{"formula": "cubic perovskite CsPbI₃", "xc": "TPSS", "calculated VBM–CBM gap [eV]": 1.6}
{"formula": "Cd₂SeTe", "sg": "R3̄m, #166", "case": "uniaxially strained by +1.2% along [0001]", "xc": "DFT-PBEsol", "cell volume per atom [A^3/atom]": 25}
{"formula": "PtSn₄", "sg": "Ccce, #68", "case": "under biaxial strain of -0.75% in the (001) plane", "xc": "AM05", "cell volume per atom [A^3/atom]": 23, "expt.": "unstrained PtSn4 (Ccce): volume = 23.39 Å³/atom (diffraction)"}
{"formula": "CaCuSnO₄", "sg": "I4mm, #107", "xc": "DFT-PBEsol", "a [Å]": 3.766, "lattice constant c [Å]": 11.50, "density [g/cc]": 5.831, "mean nearest-neighbor separation [Å]": 2.043, "shortest bond length from O to its first coordination sphere [Å]": 1.888, "longest O–X distance (X = first-shell neighbor) [Å]": 2.300}
{"formula": "SrCdF₄", "sg": "R3̄m, #166", "xc": "DFT-PBEsol", "remark": "without LO-TO splitting", "highest-frequency Γ mode without LO–TO splitting [cm-1]": 331}
{"formula": "Li4NH", "sg": "I41/a", "xc": "HSE06@PBE", "calculated VBM–CBM gap [eV]": 3.1}
{"formula": "TaWO₄", "sg": "Pmmm, #47", "xc": "DFT-r2SCAN", "calculated VBM–CBM gap [eV]": 0.0}
{"formula": "Sn₂Si₃", "sg": "Imm2, #44", "case": "under +0.75% shear between [100] and [001]", "xc": "DFT-PBE", "mean nearest-neighbor separation [Å]": 2.533, "shortest bond length from Sn to its first coordination sphere [Å]": 2.596, "longest Sn–X distance (X = first-shell neighbor) [Å]": 2.799}
{"formula": "Pb2SnTiO6", "sg": "P4/mmm", "xc": "DFT-PBE", "remark": "doubtful", "hole eff. mass (directional harmonic avg.) [m0]": 0.500}
{"formula": "Ba2NbSnO6", "sg": "P4/mmm", "xc": "DFT-r2SCAN", "remark": "doubtful: it includes the strain energy of another functional's geometry", "E_form [eV/atom]": -2.7}
{"formula": "fcc Co", "xc": "DFT-r2SCAN", "C12 [GPa]": 176.0, "C44 [GPa]": 170.5, "maximum local spin moment [Bohr magnetons]": 1.892, "Poisson's ratio (Voigt–Reuss–Hill average)": 0.280, "longitudinal sound velocity vl (polycrystalline) [km/s]": 6.326, "S-wave velocity of the polycrystalline material [km/s]": 3.495, "expt.": "C12 = 160 GPa (298 K), C44 = 92 GPa (298 K), Poisson's ratio = 0.337 (β (fcc), 298 K); Co (P63/mmc): longitudinal speed of sound = 5.73 km/s (298 K), transverse speed of sound = 3.04 km/s; Co (cubic close-packed (fcc), nanocrystalline, Fm-3m): ordered moment = 1.8 μB (film, 21.6 nm, for Co, 300 K, SQUID magnetometry)"}
{"formula": "Mg₂ZnO₃", "sg": "P3̄m1, #164", "case": "under biaxial strain of +2% in the (0001) plane", "xc": "DFT (LDA)", "E_strain [meV per atom]": 8.382, "average in-plane stress (tensile positive) [GPa]": 7.414}
{"formula": "MoReSe₄", "sg": "P6̄m2, #187", "xc": "DFT (LDA)", "E_form [eV/atom]": -0.4}
{"formula": "zinc-blende ScN", "xc": "GW (G₀W₀@LDA)", "calculated lowest direct bandgap [eV]": 3.581, "expt.": "ScN (rock-salt, Fm-3m): smallest direct gap = 2.1 eV"}
{"formula": "SnReTe₄", "sg": "P6̄m2, #187", "case": "under 3 GPa pressure", "xc": "optB86b-vdW", "calculated VBM–CBM gap [eV]": 0.0}
{"formula": "Ca₃PbF₈", "sg": "Pm3̄m, #221", "xc": "SevenNet-0 (machine-learned potential)", "longitudinal sound velocity vl (polycrystalline) [km/s]": 5.066, "S-wave velocity of the polycrystalline material [km/s]": 2.605, "θD from the mean sound velocity [K]": 353.3}
{"formula": "In₃GaSb₄", "sg": "Pmm2, #25", "xc": "RPBE", "cell volume per atom [A^3/atom]": 36}
{"formula": "NdFeS₃", "sg": "Pm3̄m, #221", "xc": "PET-OMat-S (machine-learned potential)", "remark": "without LO-TO splitting", "highest-frequency Γ mode without LO–TO splitting [cm-1]": 348}
{"formula": "ZnSnO₃", "sg": "R32, #155", "case": "under biaxial strain of +1% in the (0001) plane", "xc": "PBEsol+D3", "E_strain [meV per atom]": 2.266, "average in-plane stress (tensile positive) [GPa]": 3.257}
{"formula": "Ge3SiO8", "sg": "P2", "case": "+1% biaxial strain in the (001) plane", "xc": "DFT-PBE", "calculated lowest direct bandgap [eV]": 2.033}
{"formula": "Pb₂ZrTiO₆", "sg": "Amm2, #38", "xc": "DFT-PBEsol", "remark": "doubtful: it includes the strain energy of another functional's geometry", "E_form [eV/atom]": -2.4}
{"formula": "Ti₂CN", "sg": "P4/mmm, #123", "case": "under biaxial strain of +1.5% in the (100) plane", "xc": "GFN1-xTB (tight binding)", "E_strain [meV per atom]": 6.447, "average in-plane stress (tensile positive) [GPa]": 6.473}
{"formula": "Zr₃N", "sg": "P6₃22, #182", "xc": "DFT-PBEsol", "cell volume per atom [A^3/atom]": 18}
{"formula": "NiAs-type NiBi", "case": "under biaxial strain of -0.8% in the (112̄0) plane", "xc": "MACE-MPA-0 (machine-learned potential)", "E_strain [meV per atom]": 1.117, "average in-plane stress (tensile positive) [GPa]": -1.136}